DFT results

| Crystal | Space group | System | Theory | Remark | Result | measured |
|---|---|---|---|---|---|---|
| TaWC2 | #156 | - | DFT-PBEsol | - | lattice constant a 3.257 Å; lattice constant c 5.722 Å; density 12.29 g/cm³; mean distance to the nearest neighbour 2.023 Å | - |
| Fe3In2 | #166 | (0001) in-plane biaxial strain of -0.5% | DFT-PBEsol | - | density of states within about 0.2 eV of the Fermi level 0.863 states/eV per atom; spin polarisation near the Fermi level -47.31 %; largest spin moment on one atom 2.021 μB; energy relative to the unstrained cell 0.706 meV/atom; mean in-plane stress, positive in tension -1.399 GPa | - |
| TiSiC2 | #156 | [11-20] axis strained by -2.4%, remaining dimensions unchanged | DFT-PBEsol | doubtful | hole mass (harmonic mean over directions) 1.556 m_e | - |
| ordered Hf0.25Ti0.75Si | #6 | (001) in-plane biaxial strain of +1% | DFT-PBE | - | calculated band gap 0.00 eV | - |
| Cu3Bi2PS6 | #164 | - | DFT-PBE | - | density 6.239 g/cm³; mean distance to the nearest neighbour 2.596 Å; lattice constant a 3.769 Å; lattice constant c 18.00 Å; mean distance from the Cu site to its 6 nearest neighbours 2.549 Å | - |
| ordered Sn0.5Ge0.5Sb2Te4 | - | sheet, uniaxial strain εxx = -1%, x ∥ shortest lattice vector | DFT-PBE | - | electron affinity 4.19 eV | - |
| MnCo2 | #164 | under uniaxial strain of +2% in the [1-100] direction | DFT-PBE | - | density of states within about 0.2 eV of the Fermi level 1.596 states/eV per atom; mean Fermi velocity 2.777 10⁵ m/s | - |
| Hf3TiSe8 | - | sheet, -0.5% uniaxial strain in its plane, at right angles to a shortest lattice vector | GLLB-SC | - | mean electron effective mass 0.44 electron masses | - |
| rock salt CeSb | - | - | DFT (LDA) | doubtful | density of states within about 0.2 eV of the Fermi level 4.341 states/eV per atom; spin polarisation near the Fermi level 96.37 % | - |
| SnPbSSe | #156 | - | SevenNet-l3i5 (machine-learned potential) | - | lowest optical phonon at the zone centre (negative if imaginary) 27.82 cm⁻¹ | - |
| Y2BiSbO7 | #74 | applied [001]–[010] shear of +3.6% | DFT-PBE | doubtful | hole mass (harmonic mean over directions) 1.891 m_e | - |
| ordered W0.5Mo0.5O3 | #38 | - | DFT-PBEsol | - | lattice constant a 7.392 Å; lattice constant b 5.487 Å; lattice constant c 5.517 Å; density 5.577 g/cm³; mean distance to the nearest neighbour 1.789 Å | - |
| zinc-blende ScN | F-43m | - | DFT-PBE | - | shear modulus (Hill average) 45.06 GPa; Young's modulus (Hill average) 122.1 GPa; elastic constant C11 171.8 GPa; elastic constant C12 125.1 GPa; elastic constant C44 69.80 GPa | - |
| RbGaSiO4 | #173 | - | MACE-MPA-0 (machine-learned potential) | - | shear modulus (Hill average) 35.01 GPa; Young's modulus (Hill average) 88.16 GPa; elastic constant C11 98.09 GPa; elastic constant C12 33.92 GPa; elastic constant C13 33.28 GPa; elastic constant C33 164.6 GPa | - |
| CdI2-type PdTe2 | - | - | DFT-PBE | - | volume 25.7 Å³ per atom | volume = 23.90 Å³/atom (113 K, diffraction) |
| MgSiNSb | #156 | - | DFT-PBEsol | doubtful: the gap is so narrow that the bands may be crossed or inverted | calculated band gap 0.09 eV | - |